Task: estimate the PBEsol result for monoclinic In2GaAs2Sb [Cm].
Answer: cell volume per atom 28 Å3/atom

Q: What does PET-MAD-S 1.6 (machine-learned potential) give for In2AlAsSb2 [Pm]?
A: The cell volume per atom is 31 Å3/atom.

Task: estimate the PBEsol result for SrTiRu6Si4 [P6/mmm].
Answer: cell volume per atom 16 Å3/atom

Q: What does PBEsol give for rhombohedral Na2VNO6 [R32]?
A: The cell volume per atom is 14 Å3/atom.

In experiments on Cu (Fm-3m), the volume is 11.81 Å³/atom (diffraction).
Q: What does PBEsol give for Cu (copper)?
A: The cell volume per atom is 11 Å3/atom.

As measured, Ni3Pb2Se2 (R-3m) has a volume of 18.59 Å³/atom (diffraction).
Task: estimate the r2SCAN result for shandite-type Ni3Pb2Se2 [R-3m].
Answer: cell volume per atom 19 Å3/atom

Q: What does SevenNet-0 (machine-learned potential) give for monoclinic GaAl5P6 [Cm] (-1.6% [010] uniaxial strain)?
A: The cell volume per atom is 21 Å3/atom.

In experiments on SbSI (Pnma), the volume is 29.73 Å³/atom (diffraction).
Q: What does PBE+D3(BJ) give for orthorhombic SbSI (antimony sulphoiodide) [Pnma] (Pna2_1 starting structure)?
A: The cell volume per atom is 29 Å3/atom.

Q: What does PET-MAD-S 1.6 (machine-learned potential) give for cubic Na4BrCl3 [Pm-3m] ((001) plane strained biaxially by +1.5%)?
A: The cell volume per atom is 24 Å3/atom.

Q: What does MACE-MPA-0+D3(BJ) (machine-learned potential) give for rhombohedral NaLiNb2O6 [R3]?
A: The cell volume per atom is 12 Å3/atom.

Q: What does PBE give for tetragonal Ba3TiO5 [I4/mcm] ((110) plane strained biaxially by -0.5%)?
A: The cell volume per atom is 18 Å3/atom.

Task: estimate the PBE result for orthorhombic MgCdZn2O4 [Amm2].
Answer: cell volume per atom 14 Å3/atom

Q: What does PBE give for rhombohedral Cd2AsBr [R3m]?
A: The cell volume per atom is 33 Å3/atom.

Task: estimate the PBEsol result for MgGeAs2 [P3m1].
Answer: cell volume per atom 25 Å3/atom

Task: estimate the PET-OMat-S (machine-learned potential) result for trigonal TaVCrC [P-3m1] (at a pressure of 3 GPa).
Answer: cell volume per atom 12 Å3/atom

Task: estimate the GFN1-xTB (tight binding) result for rhombohedral SnSi4C5 [R3m] ((10-10) plane strained biaxially by -1.5%).
Answer: cell volume per atom 11 Å3/atom

Q: What does PBEsol give for tetragonal InAlSb2 [P-4m2] ((110) plane strained biaxially by +2%)?
A: The cell volume per atom is 32 Å3/atom.

When CaO (Fm-3m) is measured, the volume is 13.92 Å³/atom (298 K, diffraction).
Q: What does PET-MAD-S 1.6 (machine-learned potential) give for CaO (burnt lime)?
A: The cell volume per atom is 14 Å3/atom.

Q: What does PBE+D3(BJ) give for NbReS2Te2 [P-6m2]?
A: The cell volume per atom is 21 Å3/atom.

Q: What does SevenNet-l3i5 (machine-learned potential) give for rhombohedral ZnHfO3 [R3c] ((11-20) plane strained biaxially by -2%)?
A: The cell volume per atom is 12 Å3/atom.

Q: What does PBE give for orthorhombic CrZn2Te3 [Imm2]?
A: The cell volume per atom is 30 Å3/atom.

When LiIrGa2 (Fm-3m) is measured, the volume is 13.53 Å³/atom (diffraction).
Q: What does PET-OMat-S (machine-learned potential) give for cubic LiIrGa2 [Fm-3m]?
A: The cell volume per atom is 14 Å3/atom.

Q: What does PBEsol give for cubic Zr3TiO8 [Pm-3m]?
A: The cell volume per atom is 10 Å3/atom.

Q: What does PBE give for hexagonal Sr4Ca3Ni3 [P63mc]?
A: The cell volume per atom is 32 Å3/atom.

Task: estimate the PBEsol result for ScIn2AlO6 [R3] (R3 order with 46% unlike pairs).
Answer: cell volume per atom 11 Å3/atom

Task: estimate the rigid-ion Morse (force field) result for CoFe2O4 [Fd-3m] (at 5 GPa).
Answer: cell volume per atom 10 Å3/atom

Q: What does r2SCAN give for orthorhombic In2GaAs3 [Imm2]?
A: The cell volume per atom is 26 Å3/atom.

Experimentally, EuAgBi (P63/mmc) has a volume of 27.94 Å³/atom (diffraction).
Task: estimate the PBEsol result for hexagonal EuAgBi [P63/mmc].
Answer: cell volume per atom 26 Å3/atom

Task: estimate the PBEsol result for orthorhombic Pb2BiTaO6 [Amm2] ((001) plane strained biaxially by +1%).
Answer: cell volume per atom 17 Å3/atom

Experiment gives unstrained SnO2 (P42/mnm) a volume of 11.97 Å³/atom (diffraction).
Task: estimate the PBEsol result for rutile tin(IV) oxide ((110) plane strained biaxially by -0.75%).
Answer: cell volume per atom 12 Å3/atom

In the lab, WO3 (P21/c) shows a volume of 13.22 Å³/atom (diffraction).
Task: estimate the PBE result for cubic WO3 (tungstia) [Im-3].
Answer: cell volume per atom 14 Å3/atom

Q: What does r2SCAN give for cubic LiGa3 [Pm-3m]?
A: The cell volume per atom is 16 Å3/atom.